{"formula": "tetragonal Ag3Cu3N2", "sg": "No. 115", "case": "-0.75% uniaxial strain parallel to [110]", "xc": "PET-OMat-S (machine-learned potential)", "volume [Å³/atom]": 17.0}
{"formula": "orthorhombic KFeHf2O6", "sg": "No. 38", "xc": "DFT-PBE", "volume [Å³/atom]": 14.0}
{"formula": "monoclinic MnPS3", "sg": "No. 12", "case": "under biaxial strain of +2% in the (001) plane", "xc": "rev-vdW-DF2", "volume [Å³/atom]": 20.6}
{"formula": "rhombohedral Hg4BeSeTe4", "sg": "No. 160", "xc": "r²SCAN+D3(BJ)", "volume [Å³/atom]": 31.1}
{"formula": "Janus SnSSe", "sg": "No. 156", "xc": "PET-MAD-S 1.6+D3(BJ) (machine-learned potential)", "volume [Å³/atom]": 24.4}
{"formula": "A15 V3Ge", "case": "under biaxial strain of -3% in the (001) plane", "xc": "DFT (r2SCAN)", "volume [Å³/atom]": 12.9, "experiment": "unstrained V3Ge (Pm-3n): volume = 13.65 Å³/atom (diffraction)"}
{"formula": "tetragonal GeSi3O8", "sg": "No. 81", "xc": "PW91", "volume [Å³/atom]": 14.6}
{"formula": "rhombohedral LiAc4HgGe2", "sg": "No. 166", "xc": "DFT-PBEsol", "volume [Å³/atom]": 29.5}
{"formula": "tetragonal LaScIn6", "sg": "No. 123", "case": "under biaxial strain of +3.6% in the (001) plane", "xc": "DFT-PBEsol", "volume [Å³/atom]": 25.2}
{"formula": "rhombohedral Y2Sc2Al3N7", "sg": "No. 166", "case": "under biaxial strain of +3.6% in the (0001) plane", "xc": "PET-OMat-S (machine-learned potential)", "volume [Å³/atom]": 11.7}
{"formula": "Si11C", "sg": "Pm", "xc": "MACE-MPA-0 (machine-learned potential)", "volume [Å³/atom]": 18.7}
{"formula": "rhombohedral Ge5SiC2", "sg": "No. 160", "xc": "PET-MAD-S 1.6 (machine-learned potential)", "volume [Å³/atom]": 16.7}